Computed values

K3O8Ta (I-42m, #121) by DFT (PBEsol) (remark: without LO-TO splitting) -> highest zone-center phonon frequency 903 cm-1; vs measured: highest zone-centre phonon 833 cm⁻¹ (powder, room-temperature Raman)
TiAu4 (I4/m) by EAM (force field) (remark: without LO-TO splitting) -> highest zone-center phonon frequency 187 cm-1
F3KLi2 (Immm, #71), biaxial ε∥ = +1.6%, (010) plane by PET-MAD-S 1.6 (machine-learned potential) (remark: without LO-TO splitting) -> highest zone-center phonon frequency 456 cm-1
B2BaPt3 (P6/mmm, #191) by DFT (PBEsol) (remark: without LO-TO splitting) -> highest zone-center phonon frequency 499 cm-1
RhW (Pmma, #51), biaxial ε∥ = -1.2%, (010) plane by DFT (r2SCAN) (remark: without LO-TO splitting) -> highest zone-center phonon frequency 235 cm-1
K2CuIrH6 (P-3m1), +1% biaxial strain in the (0001) plane by hybrid DFT (HSE06) (remark: without LO-TO splitting) -> highest zone-center phonon frequency 2005 cm-1
Pb6S5Te (C2/m, #12) by SevenNet-0 (machine-learned potential) (remark: without LO-TO splitting) -> highest zone-center phonon frequency 199 cm-1
F (P63/m) by r2SCAN+D3(BJ) (remark: without LO-TO splitting) -> highest zone-center phonon frequency 1041 cm-1
C2InSbV4 (P-6m2, #187) by SevenNet-0 (machine-learned potential) (remark: without LO-TO splitting) -> highest zone-center phonon frequency 543 cm-1
CaCu2Zn2 (I4/mmm, #139) by hybrid DFT (HSE06) (remark: without LO-TO splitting) -> highest zone-center phonon frequency 197 cm-1
Al2NP (Pmn21, #31), biaxial ε∥ = +2%, (001) plane by DFT (PBEsol) (remark: without LO-TO splitting) -> highest zone-center phonon frequency 596 cm-1
O8PSr3V (R3m, #160) by DFT (PBEsol) (remark: without LO-TO splitting) -> highest zone-center phonon frequency 1010 cm-1
Cl2Cs3F (P-3m1, #164) by DFT (r2SCAN) (remark: doubtful: two programs disagree under PBEsol; without LO-TO splitting) -> highest zone-center phonon frequency 174 cm-1
2H-molybdenum ditelluride, strained +2.4% in shear between [11-20] and [0001] by vdW-DF-cx (remark: without LO-TO splitting) -> highest zone-center phonon frequency 293 cm-1; vs measured: unstrained MoTe2 (P63/mmc): highest zone-centre phonon 290 cm⁻¹ (micro-Raman)
Pt4S2Se5Te (P3m1), +0.5% biaxial strain in the (0001) plane by r2SCAN+D3(BJ) (remark: without LO-TO splitting) -> highest zone-center phonon frequency 310 cm-1
CaRuO4 (I41/a), +0.5% biaxial strain in the (001) plane by DFT (PBEsol) (remark: without LO-TO splitting) -> highest zone-center phonon frequency 817 cm-1
MnTaV2 (Immm, #71) by hybrid DFT (HSE06) (remark: without LO-TO splitting) -> highest zone-center phonon frequency 326 cm-1
Ag2PbS2 (P-3m1, #164), fixed BaAg2S2 cell by DFT (PBEsol) (remark: without LO-TO splitting) -> highest zone-center phonon frequency 226 cm-1
Hf2S3Se (Pm, #6), -2.25% equibiaxial strain in (100), other strain components zero by PET-MAD-S 1.6+D3(BJ) (machine-learned potential) (remark: without LO-TO splitting) -> highest zone-center phonon frequency 331 cm-1
Al2GaP3 (Immm, #71), fixed GaAl2As3 cell by PET-OMAD-S (machine-learned potential) (remark: without LO-TO splitting) -> highest zone-center phonon frequency 213 cm-1
B20 ruthenium monosilicide, -1% uniaxial deformation along [110] by DFT (PBEsol) (remark: without LO-TO splitting) -> highest zone-center phonon frequency 451 cm-1
silicon carbide (SiC) (Imm2, #44) by PET-MAD-S 1.6 (machine-learned potential) (remark: without LO-TO splitting) -> highest zone-center phonon frequency 883 cm-1; vs measured: SiC (3-layer polytype, F-43m): highest zone-centre phonon 795 cm⁻¹ (Raman)
LaRh2B2O (I4/mmm), +1.5% shear strain between [110] and [001] by DFT (PBEsol) (remark: without LO-TO splitting) -> highest zone-center phonon frequency 666 cm-1
AlGa3InN5 (R3m, #160), biaxial ε∥ = -1.6%, (0001) plane by DFT (PBEsol) (remark: without LO-TO splitting) -> highest zone-center phonon frequency 777 cm-1
SrLiBi (I41md) by DFT (r2SCAN) (remark: without LO-TO splitting) -> highest zone-center phonon frequency 382 cm-1
B1 indium nitride, -1% uniaxial deformation along [111] by DFT (PBEsol) (remark: without LO-TO splitting) -> highest zone-center phonon frequency 278 cm-1; vs measured: InN (F-43m): highest zone-centre phonon 457 cm⁻¹ (film, Raman scattering)
ZrSi2 (Cmcm), at 3 GPa by PET-OMat-S (machine-learned potential) (remark: without LO-TO splitting) -> highest zone-center phonon frequency 435 cm-1
B2 AuMg, biaxial ε∥ = +2.25%, (001) plane by EAM (force field) (remark: without LO-TO splitting) -> highest zone-center phonon frequency 265 cm-1
SrGaAlS4 (P4/nbm) by hybrid DFT (HSE06) (remark: without LO-TO splitting) -> highest zone-center phonon frequency 493 cm-1
CaClI (P3m1) by rVV10 (remark: without LO-TO splitting) -> highest zone-center phonon frequency 210 cm-1
Bi2CsIn5 (P3m1, #156) by PET-MAD-S 1.6 (machine-learned potential) (remark: without LO-TO splitting) -> highest zone-center phonon frequency 164 cm-1
InNi2Zn (P4/mmm, #123) by HSEsol (remark: without LO-TO splitting) -> highest zone-center phonon frequency 245 cm-1